Calculated properties

NiAuSn₈ (space group C222, orthorhombic), biaxially strained by +1% in the (001) plane by optB88-vdW => density of states within about 0.2 eV of the Fermi level 0.402 states/eV per atom
CaCdGe (space group P6̄2m, hexagonal) by PBE+D3(BJ) => density of states within about 0.2 eV of the Fermi level 0.109 states/eV per atom
fcc aluminum, at p = 6 GPa by DFT-LDA => density of states within about 0.2 eV of the Fermi level 0.367 states/eV per atom, mean Fermi velocity 14.79 10⁵ m/s
Cu2GePSb (space group P4mm), on the lattice of Cu2GePAs by revPBE => density of states within about 0.2 eV of the Fermi level 0.316 states/eV per atom
NaAu₅ (space group P6/mmm, hexagonal) by GGA-PBE => density of states within about 0.2 eV of the Fermi level 0.209 states/eV per atom
CuZr (space group Cm, monoclinic), biaxially strained by +1.5% in the (010) plane by GGA-PBEsol => density of states within about 0.2 eV of the Fermi level 0.997 states/eV per atom, energy relative to the unstrained cell 4.192 meV/atom, mean in-plane stress, positive in tension 2.517 GPa
Pb₂FeTaO₆ (lead iron tantalate) (space group P4/mmm, tetragonal), biaxially strained by +2% in the (100) plane by GGA-PBE => density of states within about 0.2 eV of the Fermi level 0.257 states/eV per atom, spin polarisation near the Fermi level -56.34 %, largest spin moment on one atom 3.580 μB, energy relative to the unstrained cell 8.068 meV/atom, mean in-plane stress, positive in tension 5.053 GPa [experimental value: unstrained Pb2FeTaO6 (alloy, R3m): ordered moment 3.08 μB (for Fe, 10 K, neutron powder diffraction)]
CoFeN₂ (space group P4̄m2, tetragonal), biaxially strained by +0.8% in the (001) plane by GGA-PBE => density of states within about 0.2 eV of the Fermi level 0.638 states/eV per atom, mean Fermi velocity 3.317 10⁵ m/s, energy relative to the unstrained cell 1.158 meV/atom, mean in-plane stress, positive in tension 2.098 GPa
CoCu2Al (space group R3m) by GGA-PBE (remark: doubtful) => density of states within about 0.2 eV of the Fermi level 0.648 states/eV per atom
PbSi₃C (space group C2/m, monoclinic), at p = 4 GPa by r2SCAN+rVV10 => density of states within about 0.2 eV of the Fermi level 0.185 states/eV per atom
B1 germanium carbide by rSCAN => density of states within about 0.2 eV of the Fermi level 0.388 states/eV per atom, mean Fermi velocity 7.094 10⁵ m/s, energy relative to the P63mc structure 919.3 meV/atom
Sc₂Ru₃Cu₃C₂ (space group P4̄m2, tetragonal) by WC => density of states within about 0.2 eV of the Fermi level 0.339 states/eV per atom
L12 Pt₃In by DFT-LDA => density of states within about 0.2 eV of the Fermi level 0.760 states/eV per atom, mean Fermi velocity 3.919 10⁵ m/s
Ta₄VCN₄ (space group Cm, monoclinic), under uniaxial strain of -3% in the [001] direction by GGA-PBE => density of states within about 0.2 eV of the Fermi level 0.400 states/eV per atom, energy relative to the unstrained cell 15.27 meV/atom, uniaxial stress, positive in tension -15.10 GPa
TiTaS₄ (space group P6̄m2, hexagonal) by PBE+rVV10L => density of states within about 0.2 eV of the Fermi level 0.535 states/eV per atom
Cu₂MnPbS₄ (space group I4̄2m, tetragonal) by MS2 => density of states within about 0.2 eV of the Fermi level 0.425 states/eV per atom, spin polarisation near the Fermi level 46.03 %, largest spin moment on one atom 3.747 μB
SnSSe (space group R3m, rhombohedral), fixed WSSe cell by rVV10 => density of states within about 0.2 eV of the Fermi level 0.590 states/eV per atom, mean Fermi velocity 7.065 10⁵ m/s
CrN (chromium mononitride) (space group P6̄m2, hexagonal), +2.25% shear, axes [11̄00] and [112̄0] by DFT-LDA => density of states within about 0.2 eV of the Fermi level 0.636 states/eV per atom, mean Fermi velocity 3.605 10⁵ m/s, energy relative to the unstrained cell 3.497 meV/atom, shear stress 6.494 GPa
Sr₂HfRuO₆ (space group I4/m, tetragonal), under uniaxial strain of +2.4% in the [100] direction by GGA-PBEsol => density of states within about 0.2 eV of the Fermi level 0.271 states/eV per atom, spin polarisation near the Fermi level -91.44 %, largest spin moment on one atom 1.382 μB, energy relative to the unstrained cell 4.357 meV/atom, uniaxial stress, positive in tension 4.794 GPa
GeZnSSe (space group P6̄m2, hexagonal) by DFT-LDA => density of states within about 0.2 eV of the Fermi level 0.271 states/eV per atom
Hf₂Ti₂CN₃ (space group Cm, monoclinic), biaxially strained by +0.8% in the (001) plane by GGA-PBEsol => density of states within about 0.2 eV of the Fermi level 0.360 states/eV per atom
TiAl (titanium aluminide) (space group P6̄m2, hexagonal), biaxially strained by -1% in the (0001) plane by DFT-LDA => density of states within about 0.2 eV of the Fermi level 1.145 states/eV per atom, mean Fermi velocity 3.121 10⁵ m/s, energy relative to the unstrained cell 1.637 meV/atom, mean in-plane stress, positive in tension -2.309 GPa
Ba2BiNbO6 (space group P4/mmm), on the lattice of Pb2BiNbO6 by r2SCAN meta-GGA => density of states within about 0.2 eV of the Fermi level 0.130 states/eV per atom
RuPdTi₂Ge₄ (space group Pm, monoclinic) by GGA-PBEsol => density of states within about 0.2 eV of the Fermi level 0.639 states/eV per atom